DFT results

Calculations on GaAl2PAs2 (I-4m2) with PBEsol (remark: without LO-TO splitting) yield a top optical phonon of 414 cm-1.
Calculations on rhombohedral As₃GaIn₄Sb₂ (No. 160) (at 6 GPa) with PET-OMat-S (machine-learned potential) (remark: without LO-TO splitting) yield a top optical phonon of 234 cm-1.
Calculations on HgBe2SSe2 (P3m1) with PBEsol (remark: without LO-TO splitting) yield a top optical phonon of 594 cm-1.
With MACE-MPA-0 (machine-learned potential), we obtain for tetragonal BaSe₃Ti (No. 99) (remark: without LO-TO splitting) a top optical phonon of 283 cm-1.
With r2SCAN, we obtain for tetragonal Co₆LuTi₄Zr (No. 139) (remark: without LO-TO splitting) a top optical phonon of 315 cm-1.
With PBEsol, we obtain for orthorhombic S₂SeY₂ (No. 71) (sheared by +2.25% between the [010] and [100] axes) (remark: without LO-TO splitting) a top optical phonon of 306 cm-1.
Calculations on tetragonal Ni₅PTe₂ (No. 139) (cell parameters taken from Ni₅AsTe₂) with rVV10 (remark: without LO-TO splitting) yield a top optical phonon of 292 cm-1.
Calculations on K3ScV2O8 (P-3m1) with PBEsol (remark: without LO-TO splitting) yield a top optical phonon of 956 cm-1.
With r2SCAN, we obtain for trigonal AsBi₂Ga₃ (No. 156) (remark: without LO-TO splitting) a top optical phonon of 239 cm-1.
Calculations on TaVGa (Imma) (+1% biaxial strain in the (100) plane, other dimensions held) with MACE-MPA-0 (machine-learned potential) (remark: without LO-TO splitting) yield a top optical phonon of 275 cm-1.
With PBEsol, we obtain for tetragonal Ca₂H₅Ir (No. 107) (cell parameters taken from Sr₂IrH₅) (remark: without LO-TO splitting) a top optical phonon of 1951 cm-1.
Calculations on chalcopyrite CuGaS₂ ((001)-plane biaxial strain: +1.5%, cell clamped out of plane) with HSE06 (remark: without LO-TO splitting) yield a top optical phonon of 349 cm-1. When unstrained CuGaS2 (chalcopyrite, I-42d) is measured, the highest zone-centre phonon is 372 cm⁻¹ (Raman spectroscopy).
With r2SCAN, we obtain for trigonal GaIn₂PSb₂ (No. 156) (cell parameters taken from In₂GaAsSb₂) (remark: without LO-TO splitting) a top optical phonon of 302 cm-1.
With r2SCAN, we obtain for trigonal As₂Be₂Sr (No. 164) (remark: without LO-TO splitting) a top optical phonon of 474 cm-1.
Calculations on cubic ordered HfGe₀.₂₅Sn₀.₇₅ (No. 215) (cell parameters taken from Pb₄GeSn₃) with HSE06 (remark: without LO-TO splitting) yield a top optical phonon of 166 cm-1.
With r2SCAN, we obtain for rhombohedral Cd₂O₆SbY (No. 146) (sheared by +0.75% between the [0001] and [112̄0] axes) (remark: without LO-TO splitting) a top optical phonon of 711 cm-1.